1. Hg₃Zn₃Se₄Te₂ (#156), -1.5% axial strain in the [0001] direction: MACE-MPA-0+D3(BJ) (machine-learned potential) atomic volume 28 Å3/atom
2. Ca2La2Pd2CuAg (Cm): GGA-PBEsol N(E) within ~0.2 eV of EF 0.688 states/eV per atom
3. hafnium(IV) oxide (#225), with the lattice vectors of AmO₂: GGA-PBEsol (remark: without LO-TO splitting) top zone-centre optical mode 449 1/cm; vs experiment: unstrained HfO2 (P21/c): highest zone-centre phonon = 773 cm⁻¹ (Raman scattering)
4. C10H12N2O8Se2 (P-1), on the lattice of C10H12N2O8S2: r²SCAN0 computed energy gap 6.1 eV